Computed values

crystal  symmetry  case  method  result  experiment
Ni$_7$Zn$_2$Ga$_3$ intermetallic  Fmmm  -  r²SCAN  K$_0$ 184 GPa  -
MgGa2SnN4  I-42m  -  r2SCAN+rVV10  enthalpy of formation -0.59 eV per atom  -
NbWO$_5$ (niobium tungsten oxide)  P$\bar{1}$  (1$\bar{1}$0) surface plane  r²SCAN  work function 5.84 eV  -
FeGe  C2/m  (510) surface  r²SCAN  surface energy 1.28 J/m^2  -
InPO4·H2O  P-1  -  HSE06  computed band gap E$_g$ 5.53 eV  -
NaCl-type hafnium(II) oxide  -  -  r²SCAN  ρ$_{calc}$ 13.70 g cm⁻³; cohesive energy E$_c$ 6.71 eV per atom; Fermi-level density of states 0.447 per eV per atom  -
Li2MgSiO4  Pc  -  G₀W₀@r2SCAN  computed minimum direct band gap (G0W0+SOC) 8.80 eV; computed minimum direct gap minus fundamental gap from G0W0 with spin-orbit coupling 0.16 eV  -
Ho$_3$Tl$_5$ intermetallic  Cmcm  (100) surface plane  r²SCAN  surface energy 0.85 J/m^2  -
Zr$_3$Co$_8$Cu intermetallic  R3m  -  r²SCAN  ρ$_{calc}$ 8.37 g cm⁻³; energy above the lowest-energy combination of other phases 47 meV atom⁻¹; cohesive energy E$_c$ 5.07 eV per atom; Fermi-level density of states 0.97 per eV per atom  -
WC-type NbN  P-6m2  -  r²SCAN  shear modulus μ 226 GPa; Young modulus 553 GPa  NbN (hexagonal epsilon, P63/mmc): shear modulus 201 GPa (ceramic, 300 K, ultrasonic measurements); NbN (ε, hexagonal, P63/mmc): Young's modulus 480 GPa
Be$_2$Ge$_2$AsP$_3$  C2  -  r2SCAN+rVV10  magnetization M 0.00 μB per atom  -
Sr3MoO6  R-3  -  r²SCAN  shear modulus μ 38 GPa; Young modulus 100 GPa  -